First-principles data

- pentavanadium octasulfide [C2/m]: r²SCAN modulus of rigidity 51 GPa, modulus of elasticity 124 GPa
- LiGeS₂ [R3̄m]: r²SCAN+rVV10 cell volume per atom 16.7 Å3/atom
- Ta3Nb6H5O7 [P4/mmm], (001) surface: r²SCAN surface energy per unit area 1.31 J m⁻²
- YB12 [Fm-3m], (110) surface: r²SCAN surface energy per unit area 2.65 J m⁻²
- CuFe4Au3O8 [R-3m]: r²SCAN+U cell volume per atom 12.2 Å3/atom
- ZFO [Fd3̄m], temperature: 300: Boltzmann equation in PET-OMat, on a structure that the potential relaxed and DFT didn't average lattice thermal conductivity at room temperature from the Boltzmann transport equation with a machine-learned potential 18.18 W/m·K, lattice thermal conductivity (LTC) along the highest-LTC direction, MLFF-based BTE, 300 K 18.18 W/m·K, LTC in the most thermally resistive direction at room temperature from the phonon Boltzmann equation with MLIP force constants 18.18 W/m·K, max-to-min anisotropy ratio of the phonon thermal conductivity at room temperature from BTE calculations with a machine-learned force field 1.00, average isotopically pure lattice thermal conductivity at room temperature (BTE, machine-learning potential) 18.44 W/m·K, mean ratio of phonon linewidth to phonon frequency at room temperature from the Boltzmann equation with MLIP force constants 1.63 % [lab value: thermal conductivity = 6.28 W/(m K) (spinel, 298 K, approximate)]
- Al₆Mg₅O₁₄ [C2/m]: r²SCAN magnetization M 0.00 Bohr magnetons per atom
- Cu4TeS3 [I-42m]: r²SCAN+rVV10 magnetization M 0.00 Bohr magnetons per atom
- WAl [P4/nmm]: r²SCAN D_calc 11.41 g/cc, formation energy with respect to competing phases 27 meV per atom, E_coh 5.90 eV atom⁻¹, D(EF) 0.40 per eV per atom
- LaSrC₄ [C2/m]: r²SCAN bulk modulus B 73 GPa
- MoW₃Cd₄K₄Te₈Cl₁₂ [R3]: r²SCAN cell volume per atom 28.6 Å3/atom
- MgK₆Br₂Cl₆ [Fm3̄m]: DD-RSH-CAM with spin-orbit coupling calculated band-gap energy 8.50 eV
- Cu₂CaO₄ [Pbcm]: r²SCAN+U bulk modulus B 81 GPa
- SnNb₂Hf [P4₂/mmc]: r²SCAN magnetization M 0.00 Bohr magnetons per atom
- magnesium bismuthide [P4₂/nmc]: HSE calculated band-gap energy 0.76 eV [lab value: Mg3Bi2 (amorphous): optical gap = 0.15 eV (film, possibly lowered by composition fluctuations, optical measurements)]
- CoErSi [Pnma]: r²SCAN E_form -0.72 eV atom⁻¹
- LiTiCoGe [F-43m]: r²SCAN+rVV10 D_calc 6.44 g/cc, E_coh 4.41 eV atom⁻¹
- Ir3Bi2S2 [R-3m]: GGA-PBEsol electrical resistivity due to phonon scattering at room temperature along the least resistive direction 27.75 uOhm cm, resistivity anisotropy ρ_max/ρ_min 1.16, ρph(77 K) from Ziman's resistivity formula 6.55 uOhm cm, phonon-limited TCR at room temperature 0.345 % per K, Drude relaxation time at room temperature 12.8 fs, unscreened plasma energy ħω_p calculated with the PBEsol functional 3.54 eV
- ErRb₅Br₈ [C2/m]: the Bethe-Salpeter equation (on r²SCAN's bands) Bethe-Salpeter binding energy Eb of the first singlet exciton 1.376 eV, ΔEST 190.4 meV, oscillator strength f of the lowest-energy bright exciton, maximized over light polarization 1.0 per nm³, total oscillator strength of the lowest bright exciton 0.33 per nm³, energy of the first non-dark singlet exciton relative to the lowest singlet 195 meV, energy of the first bright exciton relative to the lowest singlet exciton 310 meV
- Sn₂Rh₃TiZr₂Li₃Ge [P4/nmm]: r²SCAN+rVV10 D_calc 7.49 g/cc, formation energy with respect to competing phases 267 meV per atom, E_coh 4.71 eV atom⁻¹, D(EF) 0.28 per eV per atom
- NbNaO₂ [P6̄m2]: r²SCAN cell volume per atom 10.9 Å3/atom [lab value: NbNaO2 (P63/mmc): volume = 11.01 Å³/atom (diffraction)]
- Ga₃Hg₂Cu₃Si₄Te₁₆ [P4̄], temperature: 300: Boltzmann equation in r²SCAN BTE-calculated mean phonon thermal conductivity κph at room temperature using the r²SCAN functional 1.58 W/m·K, lowest principal lattice thermal conductivity at room temperature from the phonon Boltzmann equation with r2SCAN force constants 1.42 W/m·K, ratio of maximum to minimum directional lattice thermal conductivity at room temperature from the Boltzmann transport equation with the r2SCAN functional 1.33, average phonon linewidth-to-frequency ratio at room temperature from the Boltzmann transport equation with r2SCAN 1.98 %, ratio of coherence conductivity κc to total lattice thermal conductivity κL at room temperature (BTE with the r2SCAN functional) 6.59 %
- Ta8InSn [R-3m]: r²SCAN D_calc 14.97 g/cc, formation energy with respect to competing phases 133 meV per atom, E_coh 6.86 eV atom⁻¹, D(EF) 0.90 per eV per atom
- InVO4 [Cmcm]: r²SCAN+rVV10 mean refractive index change per unit pressure 4.50 10⁻³ per GPa, maximum stress-optic coefficient 14.89 per TPa, maximum acousto-optical figure of merit n⁶p²/(ρv³) for longitudinal sound waves 4.96 10⁻¹⁵ s³/kg, highest value of the Brillouin figure n⁷p²/(ρv) 210 10⁻⁹ m² s/kg
- CuKS₂ [P4/mbm]: harmonic phonons in HSE06 (as a correction to r²SCAN's) one-dimensional root-mean-square displacement of copper at 298 K (HSE06) 0.122 Å, mean vibration frequency ⟨ω⟩ of copper atoms at the HSE06 level 203 cm-1
- alpha-tin monoselenide [Pnma]: HSE minimum vertical separation between the two lowest conduction bands near the CBM (HSE06, up to 5 eV) 0.74 eV
- CrB2 [P63/mmc], (10-11) surface: r²SCAN surface energy per unit area 2.99 J m⁻²
- AlGaNiO₄ [P4₁22]: Boltzmann equation in r²SCAN+U+rVV10 relative contribution of phonon coherences to the lattice thermal conductivity at room temperature (BTE, r2SCAN+U) 1.29 %, average frequency-normalised phonon broadening at room temperature from r2SCAN+U Boltzmann transport calculations 0.68 %
- Th₂Ge₂NbN₇ [P4̄2₁m]: HSE calculated Eg (direct) 3.66 eV, calculated band gap in the presence of spin-orbit coupling 3.54 eV, D_calc 7.73 g/cc, formation energy with respect to competing phases 7 meV per atom
- K₃As₄OBr₂Cl₄F₇ [P1], (12̄1) surface plane: r²SCAN surface energy per unit area 0.09 J m⁻²
- TaTiNdO₆ [Pna2₁]: r²SCANh ion-clamped dielectric constant 4.87, frequency of the lowest-lying optic mode at the zone centre 56 cm-1, highest zone-centre phonon wavenumber with the longitudinal-optical (LO) correction 871 cm-1
- zinc difluoride [P3̄m1]: HSE06+D3 cell volume per atom 12.2 Å3/atom [lab value: ZnF2 (P42/mnm): volume = 11.55 Å³/atom (diffraction)]